Simulation summary

Experimentally, Ta3N5 (orthorhombic, Cmcm) has an ionisation energy of 6.2 eV (nanostructure, UPS). Calculations on the (001) surface of Ta3N5 [Cmcm] (20.7 Å film) with PBE yield an IP of 4.80 eV.
Calculations on a sheet of MoSeTe [Pnma] (2 layers) with rVV10 yield an IP of 5.05 eV.